Simulation summary

With r2SCAN meta-GGA, we obtain for Li$_{3}$NiIr$_{5}$Zn in #8 a V/N of 13 Å3/atom.
Calculations on Sc$_{7}$HfIr$_{16}$Al$_{8}$ in #225 with r2SCAN meta-GGA yield a V/N of 15 Å3/atom.
With r2SCAN meta-GGA, we obtain for Ti$_{2}$V$_{2}$W$_{2}$Zn in #139 a V/N of 15 Å3/atom.
With r2SCAN meta-GGA, we obtain for HfIr6InB in F-43m a V/N of 15 Å3/atom.
With HSE06 hybrid DFT, we obtain for ZnInAlO$_{4}$ in #63 a V/N of 12 Å3/atom.
With r2SCAN meta-GGA, we obtain for Cs$_{2}$YBiTe in #57 a V/N of 52 Å3/atom.
Calculations on Hf2ZrN4 in Fd-3m with r2SCAN meta-GGA yield a V/N of 13 Å3/atom.
Calculations on TlBa$_{6}$Ag$_{3}$Te$_{14}$ in #193 with r²SCAN+rVV10 yield a V/N of 34 Å3/atom.
Calculations on Ca2YCu2Si2Se in R-3m with r2SCAN meta-GGA yield a V/N of 21 Å3/atom.
With r²SCAN+U, we obtain for CaBiFeTiO$_{6}$ in #146 a V/N of 12 Å3/atom.
With r2SCAN meta-GGA, we obtain for YTa2C3 in P-3m1 a V/N of 12 Å3/atom.
With r2SCAN meta-GGA, we obtain for OsS$_{2}$ in #58 a V/N of 16 Å3/atom. In the lab, OsS2 (Pa-3) shows a volume of 14.79 Å³/atom (diffraction).
With DFT (PBEsol), we obtain for TcRu$_{5}$B$_{12}$ in #189 a V/N of 9 Å3/atom.
With r²SCAN+rVV10, we obtain for LiBSe$_{2}$ in #122 a V/N of 18 Å3/atom.
With r²SCAN+U, we obtain for CuTaO$_{3}$ in #12 a V/N of 14 Å3/atom.
Calculations on Li$_{6}$CrF$_{8}$ in #139 with r²SCAN+U yield a V/N of 9 Å3/atom.
With HSE06+D3, we obtain for 1T-VCl2 in P-3m1 a V/N of 21 Å3/atom.
With r2SCAN meta-GGA, we obtain for La$_{2}$ScCu$_{3}$Sb$_{4}$ in #122 a V/N of 23 Å3/atom.
Calculations on Ti$_{2}$CuAl$_{5}$ in #123 with DFT (PBEsol) yield a V/N of 15 Å3/atom.
With r2SCAN meta-GGA, we obtain for CoSbTe in #10 a V/N of 21 Å3/atom.
With r2SCAN meta-GGA, we obtain for CdZnSn2GeTe3Se2 in P3m1 a V/N of 29 Å3/atom.
Calculations on ScV2MoC3H in R3m with r2SCAN meta-GGA yield a V/N of 10 Å3/atom.
Calculations on LiAg$_{2}$Sb in #194 with r2SCAN meta-GGA yield a V/N of 20 Å3/atom.
With SCAN, we obtain for Sc$_{3}$ZrRu$_{4}$ in #229 a V/N of 16 Å3/atom.